PbFe₂SnO₆ (P4/mmm)
functional: SevenNet-0 (machine-learned potential)
remark: without LO-TO splitting
maximum zone-center phonon frequency (no LO-TO splitting): 545 1/cm

Fe₆AgNi (P6̄m2)
functional: EAM (force field)
remark: without LO-TO splitting
maximum zone-center phonon frequency (no LO-TO splitting): 251 1/cm

Pt₅B₄ (P6₃/mmc)
functional: PET-OMat-S (machine-learned potential)
remark: without LO-TO splitting
maximum zone-center phonon frequency (no LO-TO splitting): 411 1/cm

In3GaP2As2 (Pmm2)
functional: LDA
remark: without LO-TO splitting
maximum zone-center phonon frequency (no LO-TO splitting): 335 1/cm

CSi₃ (P3m1), under uniaxial strain of +0.5% in the [0001] direction
functional: GFN1-xTB (tight binding)
remark: without LO-TO splitting
maximum zone-center phonon frequency (no LO-TO splitting): 622 1/cm

In₂GaAs₃ (I4̄m2), -1.2% biaxial strain parallel to (001)
functional: PBE+D4
remark: without LO-TO splitting
maximum zone-center phonon frequency (no LO-TO splitting): 237 1/cm

PbHg2STe2 (P3m1)
functional: r2SCAN
remark: without LO-TO splitting
maximum zone-center phonon frequency (no LO-TO splitting): 162 1/cm

calcium magnesium nitride (CaMg₂N₂) (P3̄m1)
functional: PBEsol
remark: without LO-TO splitting
maximum zone-center phonon frequency (no LO-TO splitting): 496 1/cm

wurtzite indium(III) antimonide, strained +2.25% in shear between [0001] and [112̄0]
functional: PBE+D3(BJ)
remark: without LO-TO splitting
maximum zone-center phonon frequency (no LO-TO splitting): 177 1/cm
measured: unstrained InSb (F-43m): highest zone-centre phonon 179.5 cm⁻¹ (300 K, THz-TDS and far-FTIR reflectivity)

TaScS₂ (P6̄m2)
functional: PBE
remark: without LO-TO splitting
maximum zone-center phonon frequency (no LO-TO splitting): 407 1/cm

alpha-lithia, +3.6% biaxial strain parallel to (001)
functional: rigid-ion Morse (force field)
remark: without LO-TO splitting
maximum zone-center phonon frequency (no LO-TO splitting): 513 1/cm
measured: unstrained Li2O (antifluorite, Fm-3m): highest zone-centre phonon 520 cm⁻¹ (powder, Raman spectroscopy)

Ca3SiTe (P-6m2)
functional: PBEsol
remark: without LO-TO splitting
maximum zone-center phonon frequency (no LO-TO splitting): 328 1/cm

Zn₃SeTe₂ (Imm2)
functional: MACE-MPA-0 (machine-learned potential)
remark: without LO-TO splitting
maximum zone-center phonon frequency (no LO-TO splitting): 197 1/cm

hexagonal-diamond germanium (P6₃/mmc)
functional: PBEsol
remark: without LO-TO splitting
maximum zone-center phonon frequency (no LO-TO splitting): 289 1/cm
measured: highest zone-centre phonon 299 cm⁻¹ (4-layer polytype, powder, Raman)

B2 BeCo
functional: revTPSS
remark: without LO-TO splitting
maximum zone-center phonon frequency (no LO-TO splitting): 557 1/cm

niobium phosphide (NbP) (I4₁md)
functional: PBEsol
remark: without LO-TO splitting
maximum zone-center phonon frequency (no LO-TO splitting): 392 1/cm
measured: highest zone-centre phonon 389.2 cm⁻¹ (non-centrosymmetric body-centred tetragonal (NbAs type), single crystal, 300 K, polarized micro-Raman)

ordered Ta₀.₅Nb₀.₅P (P3m1)
functional: SevenNet-0 (machine-learned potential)
remark: doubtful: it relaxed to a cell whose proportions differ from the given one's by over 8%; without LO-TO splitting
maximum zone-center phonon frequency (no LO-TO splitting): 452 1/cm

Hf₃CoNiSi₃ (Amm2)
functional: SevenNet-0 (machine-learned potential)
remark: without LO-TO splitting
maximum zone-center phonon frequency (no LO-TO splitting): 390 1/cm

Zn₄GeSiO₈ (P3m1)
functional: SevenNet-l3i5 (machine-learned potential)
remark: without LO-TO splitting
maximum zone-center phonon frequency (no LO-TO splitting): 867 1/cm

Zn₃Al₂O₆ (R3m)
functional: SevenNet-l3i5 (machine-learned potential)
remark: without LO-TO splitting
maximum zone-center phonon frequency (no LO-TO splitting): 681 1/cm

MgRuO₃ (R3̄)
functional: MACE-MPA-0 (machine-learned potential)
remark: doubtful: it relaxed to a cell whose proportions differ from the given one's by over 8%; without LO-TO splitting
maximum zone-center phonon frequency (no LO-TO splitting): 543 1/cm

auricupride (AuCu₃), under uniaxial strain of +1% in the [001] direction
functional: EAM (force field)
remark: without LO-TO splitting
maximum zone-center phonon frequency (no LO-TO splitting): 229 1/cm

WO3 (P-421m), +0.5% uniaxial strain along [110]
functional: MACE-MPA-0 (machine-learned potential)
remark: without LO-TO splitting
maximum zone-center phonon frequency (no LO-TO splitting): 973 1/cm

Al8BGe5 (R-3m)
functional: PET-OMat-S (machine-learned potential)
remark: without LO-TO splitting
maximum zone-center phonon frequency (no LO-TO splitting): 345 1/cm

lead(II) tungstate (PbWO₄) (I4₁/amd)
functional: r2SCAN
remark: without LO-TO splitting
maximum zone-center phonon frequency (no LO-TO splitting): 954 1/cm
measured: PbWO4 (scheelite, I41/a): highest zone-centre phonon 905 cm⁻¹ (Ag W-O stretch, Raman)

ordered Zr₀.₇₅Ti₀.₂₅Se₂ (P4̄3m)
functional: PBEsol
remark: without LO-TO splitting
maximum zone-center phonon frequency (no LO-TO splitting): 256 1/cm

boron nitride (BN), 2D sheet, under an in-plane biaxial strain of +0.75%
functional: PBEsol
remark: without LO-TO splitting
maximum zone-center phonon frequency (no LO-TO splitting): 1318 1/cm

ordered Ge₀.₈Sn₀.₂Se (I4/mmm)
functional: PET-OMat-S (machine-learned potential)
remark: without LO-TO splitting
maximum zone-center phonon frequency (no LO-TO splitting): 172 1/cm

breithauptite (nickel antimonide), -1% biaxial strain parallel to (0001)
functional: PBEsol
remark: without LO-TO splitting
maximum zone-center phonon frequency (no LO-TO splitting): 257 1/cm

CdMgTe2 (P3m1)
functional: PBEsol
remark: without LO-TO splitting
maximum zone-center phonon frequency (no LO-TO splitting): 245 1/cm

MgScS₂I (I4̄m2), in the MgScSe₂I lattice
functional: LDA
remark: without LO-TO splitting
maximum zone-center phonon frequency (no LO-TO splitting): 312 1/cm

wurtzite AlSb (P63mc), -0.75% uniaxial strain along [0001]
functional: r2SCAN
remark: without LO-TO splitting
maximum zone-center phonon frequency (no LO-TO splitting): 327 1/cm
measured: unstrained AlSb (F-43m): highest zone-centre phonon 319 cm⁻¹ (infrared reststrahlen reflectivity)